First-principles data

cubic La3S4 (I-43d) by rVV10 => K0 77 GPa; vs experiment: bulk modulus = 71.3 GPa (experimental value quoted in Table 1)
zinc-blende HgSe (F-43m) by B3LYP => K0 42 GPa; vs experiment: bulk modulus = 51.6 GPa (zinc blende, high-pressure elastic constant measurement)
ceria (cerium dioxide) by r2SCANh => K0 203 GPa; vs experiment: bulk modulus = 230 GPa (fluorite)
Na2Mg(CO3)2 (R-3) by r2SCAN, Reuss's bound, as under hydrostatic pressure => K0 76 GPa; vs experiment: bulk modulus = 71.1 GPa (single crystal, synchrotron single-crystal XRD in a diamond-anvil cell to 13.7 GPa)